| compound | space group | system | theory | result | measured |
|---|---|---|---|---|---|
| Be2GaO4H | P-3m1 | no spin | r2SCAN+rVV10 | theoretical E_gap 6.0 eV | - |
| half-Heusler MgLiSb | F4̄3m, #216 | - | r2SCAN+rVV10 | shear modulus 10 GPa; elastic modulus 28 GPa | - |
| RhOsTa₂ | P4/mmm, #123 | - | PBE | net magnetic moment μ 0.0 Bohr magnetons per atom | - |
| Cd₃Zr₅ | P6₃/mcm, #193 | - | PBE | calculated density 7.36 g/cm³; decomposition energy (negative if stable) 121 meV/atom; cohesive energy per atom 4.15 eV atom⁻¹; total DOS at the Fermi energy 1.09 per eV per atom | - |
| MgPt5P | P4/mmm | - | r²SCAN | ΔH_f -0.6 eV atom⁻¹ | - |
| CaAgP | P-62m | - | PBE | cell volume per atom 20 A^3/atom | volume = 19.93 Å³/atom (diffraction) |
| ScAuSb | P63/mmc | - | r²SCAN | net magnetic moment μ 0.0 Bohr magnetons per atom | - |
| Hg4AsSeBr | R3m | - | r2SCAN+rVV10 | ΔH_f -0.2 eV atom⁻¹ | - |
| zinc-blende aluminum phosphide | - | start: r²SCAN | GW (G0W0 from r2SCAN) | theoretical E_gap 2.7 eV | band gap = 2.45 eV (300 K) |
| Bi₃AuGd₄ | Pm3̄m, #221 | - | r²SCAN | calculated density 9.63 g/cm³; decomposition energy (negative if stable) 115 meV/atom; cohesive energy per atom 4.22 eV atom⁻¹; total DOS at the Fermi energy 0.27 per eV per atom | - |
| KBi2FeO6 | R3 | - | HSE06 | maximum local magnetic moment 4.02 μ_B; saturation magnetisation μ_0M_s 0.00 T; energy change from FM to the most stable non-FM ordering -57 meV per magnetic atom | - |
| Cs2PoI6 | Fm-3m | - | r2SCAN+rVV10 | cell volume per atom 45 A^3/atom | volume = 45.52 Å³/atom (diffraction) |
| EuAl2 | Fd-3m | - | r²SCAN | B_0 61 GPa | - |
| Ta₂HfO₄N₂ | C2/c, #15 | - | PBE | cell volume per atom 12 A^3/atom | - |
| CdMgSe₂ | P3m1, #156 | - | HSEsol | ΔH_f -1.1 eV atom⁻¹ | - |
| FeNbO₄ (iron(III) niobate) | C2/m, #12 | - | PBE | maximum local magnetic moment 3.59 μ_B; saturation magnetisation μ_0M_s 0.00 T; energy change from FM to the most stable non-FM ordering -201 meV per magnetic atom | - |